Simulation summary

SrFe2O5 [Pbam] by r2SCAN+U => maximum local magnetic moment 3.33 μ_B, net magnetization 0.00 T, energy gain of the FM state over the most stable alternative spin configuration -84 meV per magnetic atom
Fe5Al [Cmmm] by r²SCAN => maximum local magnetic moment 2.72 μ_B, net magnetization 2.03 T, magnitude of the spin polarization at the Fermi level 48 %, energy gain of the FM state over the most stable alternative spin configuration 117 meV per magnetic atom
NbMn₂C₂ [P-3, #147] by GGA-PBEsol => maximum local magnetic moment 0.54 μ_B, net magnetization 0.24 T, magnitude of the spin polarization at the Fermi level 73 %, energy gain of the FM state over the most stable alternative spin configuration 6 meV per magnetic atom
MgOs2O6 [P321] by HSE => maximum local magnetic moment 1.22 μ_B, net magnetization 0.00 T, energy gain of the FM state over the most stable alternative spin configuration -383 meV per magnetic atom
Mn₃F₈ [Cmmm, #65] by r2SCAN+U => maximum local magnetic moment 3.81 μ_B, net magnetization 0.95 T, magnitude of the spin polarization at the Fermi level 100 %, energy gain of the FM state over the most stable alternative spin configuration 4 meV per magnetic atom
La₂NiSnS₆ [Pmn2₁, #31] by r2SCAN+rVV10 => maximum local magnetic moment 1.41 μ_B, net magnetization 0.00 T, energy gain of the FM state over the most stable alternative spin configuration -2 meV per magnetic atom
MnTiO4 [Pmn21] by r2SCAN+U => maximum local magnetic moment 2.58 μ_B, net magnetization 0.00 T, energy gain of the FM state over the most stable alternative spin configuration -16 meV per magnetic atom
AlTiS3 [Fddd] by r2SCAN+rVV10 => maximum local magnetic moment 0.67 μ_B, net magnetization 0.00 T, magnitude of the spin polarization at the Fermi level 0.00 %, energy gain of the FM state over the most stable alternative spin configuration -4 meV per magnetic atom
WOI₂ [R-3, #148] by r2SCAN+rVV10 (remark: the magnetic order is undecided) => maximum local magnetic moment 0.20 μ_B, net magnetization 0.03 T, magnitude of the spin polarization at the Fermi level 89 %, energy gain of the FM state over the most stable alternative spin configuration 1 meV per magnetic atom
RbFeO₂ [Ima2, #46] by r2SCAN+U => maximum local magnetic moment 3.67 μ_B, net magnetization 0.00 T, energy gain of the FM state over the most stable alternative spin configuration -338.2 meV per magnetic atom; vs measured: RbFeO2 (Pbca): ordered moment 3.925 μB (for Fe, neutron powder diffraction)
BaSnRuO₅ [Pbam, #55] by r²SCAN => maximum local magnetic moment 1.09 μ_B, net magnetization 0.00 T, energy gain of the FM state over the most stable alternative spin configuration -73 meV per magnetic atom
Ca₂RuIn [R3m, #160] by r²SCAN => maximum local magnetic moment 0.05 μ_B, net magnetization 0.00 T, magnitude of the spin polarization at the Fermi level 1 %